Calculated properties

Q: What does EAM (force field) give for Al5Cu3Ag2 [C2/m, no. 12] ([001], [010] shear strain component = +4.5%) (remark: doubtful: it relaxed to a cell whose proportions differ from the given one's by over 8%)?
A: The ΔE vs. the undeformed cell is 2.034 meV atom⁻¹ and the shearing stress (τ) is 0.827 GPa.

Q: What does PET-OMat-S (machine-learned potential) give for PbFe2HfO6 [R3]?
A: The volume per atom is 12.5 Å³/atom.

Q: What does DFT (PBEsol) give for HfZr2CN2 [I4/mmm, no. 139] (lattice fixed to that of Ti2HfCN2)?
A: The average nearest-neighbor distance ⟨dNN⟩ is 2.146 Å and the avg. NN distance at the Zr site (6 neighbors) is 2.182 Å.

Task: estimate the DFT (PBE) result for ScGaO3 [R32] (remark: doubtful: it includes the strain energy of another functional's geometry).
Answer: energy difference ΔE with respect to the R3c ordered configuration 6.597 meV atom⁻¹

Task: estimate the DFT-LDA result for a freestanding sheet of ordered GaTe0.5Se0.5 (remark: doubtful).
Answer: ionization potential (IP) 5.62 eV

Task: estimate the PET-OMat-S (machine-learned potential) result for WSiC2 [P3m1, no. 156].
Answer: ΔEf 0.23 eV per atom

Q: What does GW (G0W0@PBE) give for Ge4SSe2Te [Pm, no. 6] (+1% (001) biaxial strain)?
A: The calculated bandgap is 1.01 eV.

Task: estimate the PBE+D3 result for AlGa2In2P5 [R3m, no. 160] (remark: doubtful: it includes the strain energy of another functional's geometry).
Answer: ΔEf -0.37 eV per atom

Q: What does DFT (PBE) give for Cu2Mn2AsSb [P21/m]?
A: The electronic density of states near the Fermi level (within about 0.4 eV) is 0.600 states/eV per atom, the spin polarization around the Fermi energy is -37.09 % and the highest spin moment of any atom is 3.472 μB.

Task: estimate the rev-vdW-DF2 result for ScGe2SbTe5 [P3m1, no. 156] (-3% (0001) biaxial strain).
Answer: lattice strain perpendicular to the (0001) planes 2.425 %

Q: What does PET-OMAD-S (machine-learned potential) give for La2IrAuSi2 [Imm2] (+1.5% uniaxial strain along [100])?
A: The ΔE vs. the undeformed cell is 0.995 meV atom⁻¹ and the applied uniaxial stress (σ > 0 for tension) is 1.022 GPa.

Q: What does DFT (PBE) give for Ta2LiNaO6 [R3, no. 146]?
A: The calculated lowest direct band-gap energy E_dir is 3.364 eV.

Task: estimate the MACE-MPA-0 (machine-learned potential) result for MgCdSe2 [I-42d].
Answer: GH 15.34 GPa, Hill Young's modulus EH 41.03 GPa, single-crystal elastic constant C11 53.57 GPa, single-crystal elastic constant C12 36.00 GPa, single-crystal elastic constant C13 36.49 GPa and single-crystal elastic constant C33 54.11 GPa

Task: estimate the SevenNet-l3i5 (machine-learned potential) result for Ga2TiScO6 [R3, no. 146].
Answer: K0 170 GPa

Q: What does DFT (PBEsol) give for Fe4Pt [I4/mmm]?
A: The magnetic moment is 2.19 μ_B/atom.

Task: estimate the DFT (PBE) result for Nb6AsP5 [C2] (+3% uniaxial strain along [100]).
Answer: a-axis length 4.904 Å, b-axis length 11.32 Å, cell length c 7.538 Å, crystal density 6.597 g/cm3, average nearest-neighbor distance ⟨dNN⟩ 2.536 Å and distance from arsenic to the closest atom in its first coordination shell 2.599 Å

Measurements on ZrO2 (P42/nmc) at ambient pressure find a volume of 11.13 Å³/atom (diffraction).
Task: estimate the DFT (PBE) result for ZrO2 [P42/nmc] (at 7.5 GPa).
Answer: volume per atom 11.1 Å³/atom

Q: What does PET-OMAD-S (machine-learned potential) give for Nb2TaC3 [Immm, no. 71] (biaxially strained by +2% in the (001) plane, cell otherwise fixed)?
A: The lowest optical-branch frequency at the BZ center (negative for an imaginary mode) is 93.52 cm⁻¹.

Task: estimate the DFT (PBEsol) result for Ti2CaBaO6 [Pm, no. 6].
Answer: volume per atom 12.1 Å³/atom

Q: What does DFT (PBEsol) give for SnGe2Si3N8 [Pm, no. 6] (+3.6% (001) biaxial strain)?
A: The ⟨σ∥⟩ (tension positive) is 9.540 GPa.

Q: What does r2SCAN meta-GGA give for VIn2PO8 [Amm2, no. 38]?
A: The volume per atom is 12.9 Å³/atom.

Q: What does DFT (PBE) give for Pb2AuGe2 [Aea2, no. 41]?
A: The volume per atom is 24.8 Å³/atom.

Task: estimate the DFT-LDA result for Nb2TiSi6 [C222, no. 21] (remark: without LO-TO splitting).
Answer: maximum zone-center phonon frequency (no LO-TO splitting) 415 cm⁻¹

Q: What does DFT (PBE) give for MoW2Si6 [Immm, no. 71]?
A: The a-axis length is 3.228 Å, the b-axis length is 7.877 Å, the cell length c is 9.685 Å, the crystal density is 8.526 g/cm3 and the average nearest-neighbor distance ⟨dNN⟩ is 2.612 Å.

Task: estimate the DFT (PBEsol) result for Sn2HfGeO8 [Pmmm, no. 47] (remark: doubtful).
Answer: mean electronic dielectric constant ε∞ 4.695 and orientationally averaged refractive index in the long-wavelength limit 2.167

Task: estimate the HSE06@PBE result for Al2Cs2SO3 [R-3m, no. 166].
Answer: calculated bandgap 4.69 eV

Task: estimate the AM05 result for ordered Hf0.5Zr0.5N [P-3m1, no. 164] (remark: doubtful: it includes the strain energy of another functional's geometry).
Answer: ΔEf -1.87 eV per atom

Task: estimate the SevenNet-l3i5 (machine-learned potential) result for PbCsIF2 [P4/mmm, no. 123].
Answer: volume per atom 33.0 Å³/atom

When unstrained HfO2 (P21/c) is measured, the volume is 11.53 Å³/atom (diffraction).
Q: What does CHGNet 0.3.0 (machine-learned potential) give for rutile HfO2 (-0.8% (001) biaxial strain)?
A: The volume per atom is 12.6 Å³/atom.

Task: estimate the DFT (PBE) result for Ti3GeO8 [Cmmm, no. 65].
Answer: calculated lowest direct band-gap energy E_dir 1.469 eV

Q: What does PW91 give for VSi5C6 [P-4m2, no. 115] (under 2.5 GPa)?
A: The calculated bandgap is 0.00 eV.

Q: What does r2SCAN meta-GGA give for TiV [I41/amd]?
A: The electronic density of states near the Fermi level (within about 0.2 eV) is 1.843 states/eV per atom.